How well do first-principles methods describe C2H11N2O4P (P21/c)?

Volume
- calculated, r2SCAN+rVV10: 8.08 Å³/atom
- experiment: 8.40 Å³/atom (diffraction)
- experiment: 8.16 Å³/atom (293 K, diffraction)